{"formula": "C₂F₃N", "sg": "P2₁/c, no. 14", "case": "pressure: 1.5 GPa", "xc": "GAM", "remark": "doubtful", "mean electron effective mass [electron masses]": 3.11}
{"formula": "C₅OsSe₅", "sg": "C2/c, no. 15", "xc": "SCAN+rVV10", "mean electron effective mass [electron masses]": 1.93}
{"formula": "RbSrSb", "sg": "P6₃/mmc, no. 194", "xc": "HSE06", "calculated band gap [eV]": 1.10}
{"formula": "Ir₂Co₂PdAl₅", "sg": "C2/m, no. 12", "xc": "MS1", "net magnetic moment [μB per atom]": 0.20}
{"formula": "C₆H₁₁Cl₃O₂", "sg": "P2₁/c, no. 14", "case": "pressure: 4 GPa", "xc": "rVV10", "calculated smallest direct gap [eV]": 5.199}
{"formula": "post-perovskite MgGeO₃", "case": "-1% isotropic strain within the (001) plane", "xc": "LAK", "mean electron effective mass [electron masses]": 0.32}
{"formula": "Dy2BiO2", "sg": "I4/mmm", "case": "at 2.5 GPa", "xc": "PBEsol", "lattice constant a [Å]": 3.807, "lattice constant c [Å]": 13.12, "density [g/cm³]": 9.884, "mean distance to the nearest neighbour [Å]": 2.452, "measured": "Dy2BiO2 (I4/mmm) at ambient pressure: a = 3.876 Å (powder)"}
{"formula": "Sn₂Pb₃Si₃", "sg": "Amm2, no. 38", "case": "+1.5% biaxial strain parallel to (001), zero out-of-plane strain", "xc": "PBEsol", "energy relative to the unstrained cell [meV/atom]": 4.126, "mean in-plane stress, positive in tension [GPa]": 1.397}
{"formula": "Au₄Ge", "sg": "I4/m, no. 87", "xc": "r2SCAN", "density [g/cm³]": 16.20, "mean distance to the nearest neighbour [Å]": 2.852, "lattice constant a [Å]": 6.479, "lattice constant c [Å]": 4.203, "mean distance from the Ge site to its 12 nearest neighbours [Å]": 2.920}
{"formula": "PbSbAsO₆", "sg": "P312, no. 149", "xc": "MACE-MPA-0 (machine-learned potential)", "bulk modulus [GPa]": 99}
{"formula": "Sn₃MgS₄", "sg": "Pm-3m, no. 221", "xc": "r2SCAN", "bulk modulus [GPa]": 62}
{"formula": "Ca2LaYCu2Se6", "sg": "Pm", "xc": "SevenNet-l3i5 (machine-learned potential)", "remark": "without LO-TO splitting", "highest zone-center phonon frequency [cm⁻¹]": 197}
{"formula": "Sr₂LaRuO₆", "sg": "P-1, no. 2", "case": "lattice parameters set to Ba₂LaRuO₆ values", "xc": "HSE06", "largest spin moment on one atom [μB]": 2.250}
{"formula": "orthorhombic perovskite SrMoO₃", "sg": "Imma, no. 74", "case": "uniaxial [001] strain of +1.5%", "xc": "PBEsol", "remark": "doubtful", "density of states within about 0.2 eV of the Fermi level [states/eV per atom]": 0.392}
{"formula": "Ba3HfTiMnO9", "sg": "P3m1", "xc": "mTASK", "largest spin moment on one atom [μB]": 3.229}
{"formula": "Sr4N2FI", "sg": "R-3m", "xc": "r2SCAN", "remark": "doubtful", "hole mass (harmonic mean over directions) [m_e]": 3.085}
{"formula": "PdCo₂PtGe₂", "sg": "Amm2, no. 38", "case": "pressure: 1.5 GPa", "xc": "PBEsol+DMFT", "calculated band gap [eV]": 0.00}
{"formula": "ScAg₂Zn", "sg": "Fm-3m, no. 225", "xc": "RPA@r2SCAN", "remark": "doubtful: it includes the strain energy of another functional's geometry", "formation energy [eV per atom]": -0.20}
{"formula": "KInP₂S₇", "sg": "C2, no. 5", "case": "pressure: 2 GPa", "xc": "GW (G0W0@r2SCAN)", "calculated band gap [eV]": 3.62}
{"formula": "AgC₂N₃", "sg": "Cmcm, no. 63", "case": "uniaxial [001] strain of -1%", "xc": "PBEsol", "remark": "doubtful", "hole mass (harmonic mean over directions) [m_e]": 1.165}
{"formula": "Rb₄KI₅", "sg": "Immm, no. 71", "xc": "PET-OMat-S+D3(BJ) (machine-learned potential)", "shear modulus (Hill average) [GPa]": 5.29, "Young's modulus (Hill average) [GPa]": 13.77, "Poisson's ratio (Hill average)": 0.301, "longitudinal speed of sound in a polycrystal [km/s]": 2.298, "transverse speed of sound in a polycrystal [km/s]": 1.225, "elastic Debye temperature [K]": 112.2}
{"formula": "CaV2O6", "sg": "P4/mmm", "xc": "SevenNet-l3i5 (machine-learned potential)", "lowest optical phonon at the zone centre (negative if imaginary) [cm⁻¹]": -322.2}
{"formula": "CrWFe₁₀", "sg": "Cm, no. 8", "xc": "HSE06", "density of states within about 0.4 eV of the Fermi level [states/eV per atom]": 0.814}
{"formula": "MgSc₂GeN₄", "sg": "I-42m, no. 121", "case": "uniaxial [100] strain of -0.5%", "xc": "r2SCAN", "volume [Å³ per atom]": 13.2}